{"compound": "ZnIrF6", "space_group": "R-3", "method": "DFT (r2SCAN)", "atomic volume [Å^3/atom]": 12.4}
{"compound": "ordered KTa0.75Nb0.25O3", "space_group": "Im-3m", "system": "+1% biaxial strain in the (111) plane", "method": "r2SCAN-L", "atomic volume [Å^3/atom]": 13.0}
{"compound": "Ti4RuRh", "space_group": "P4/mmm", "method": "DFT-PBEsol", "atomic volume [Å^3/atom]": 14.8}
{"compound": "Nb3Ga4", "space_group": "Immm", "method": "PET-MAD-S 1.6 (machine-learned potential)", "atomic volume [Å^3/atom]": 16.4}
{"compound": "SrTeWO6", "space_group": "P3", "method": "hybrid DFT (HSE06)", "atomic volume [Å^3/atom]": 15.4}
{"compound": "InGa6As7", "space_group": "R3m", "method": "DFT-PBEsol", "atomic volume [Å^3/atom]": 23.5}
{"compound": "Zn2Pd3Pt3", "space_group": "Pmmm", "method": "hybrid DFT (HSE06)", "atomic volume [Å^3/atom]": 14.8}
{"compound": "AuRh7", "space_group": "Fm-3m", "method": "BLYP", "atomic volume [Å^3/atom]": 15.5}
{"compound": "Pt2PdFe3", "space_group": "P3m1", "method": "DFT-PBEsol", "atomic volume [Å^3/atom]": 13.5}
{"compound": "Ta5Mn", "space_group": "Cmmm", "system": "-1.5% biaxial strain in the (001) plane", "method": "DFT (r2SCAN)", "atomic volume [Å^3/atom]": 16.6}
{"compound": "W2CoAl3", "space_group": "R-3m", "system": "-3% biaxial strain in the (0001) plane", "method": "DFT-PBEsol", "atomic volume [Å^3/atom]": 12.9}
{"compound": "Ag3TaS3Te", "space_group": "R3m", "method": "hybrid DFT (HSE06)", "atomic volume [Å^3/atom]": 30.0}
{"compound": "Mg2Sc6O", "space_group": "Fm-3m", "system": "-3% biaxial strain in the (110) plane", "method": "PET-OMat-S (machine-learned potential)", "atomic volume [Å^3/atom]": 20.2}
{"compound": "Re2GaC", "space_group": "P63/mmc", "method": "PET-OMAD-S (machine-learned potential)", "atomic volume [Å^3/atom]": 12.3}
{"compound": "chalcopyrite CuAlTe2", "system": "-1.5% biaxial strain in the (001) plane", "method": "DFT (r2SCAN)", "atomic volume [Å^3/atom]": 27.0}
{"compound": "Zr2TiBi", "space_group": "Cmcm", "method": "PET-OMat-S (machine-learned potential)", "remark": "doubtful: it relaxed to a cell whose proportions differ from the given one's by over 8%", "atomic volume [Å^3/atom]": 23.1}
{"compound": "tialite (Al2TiO5)", "system": "+1% uniaxial strain along [001]", "method": "DFT-PBEsol", "atomic volume [Å^3/atom]": 10.2}
{"compound": "CuIrNi2Al4", "space_group": "Pmm2", "method": "DFT (r2SCAN)", "atomic volume [Å^3/atom]": 12.5}
{"compound": "ordered InTe0.25S0.75", "space_group": "C2/m", "system": "Cm order with 50% unlike pairs", "method": "DFT-PBEsol", "remark": "doubtful: it relaxed to a cell whose proportions differ from the given one's by over 8%", "atomic volume [Å^3/atom]": 25.2}
{"compound": "MgSnO3", "space_group": "P4mm", "method": "MACE-MPA-0+D3(BJ) (machine-learned potential)", "atomic volume [Å^3/atom]": 13.6}
{"compound": "ordered ZrIrSi0.75Ge0.25", "space_group": "Pm", "system": "-3% uniaxial strain along [100]", "method": "HISS", "atomic volume [Å^3/atom]": 15.7}
{"compound": "CH8AsN3O4", "space_group": "P21/c", "method": "rVV10", "atomic volume [Å^3/atom]": 9.4, "measured": "volume = 9.58 Å³/atom (295 K, diffraction)"}
{"compound": "SrZnGe2O6", "space_group": "R-3", "method": "DFT (r2SCAN)", "atomic volume [Å^3/atom]": 13.2}
{"compound": "UVC2", "space_group": "Pnma", "system": "+0.75% uniaxial strain along [001]", "method": "DFT-PBEsol", "atomic volume [Å^3/atom]": 11.6}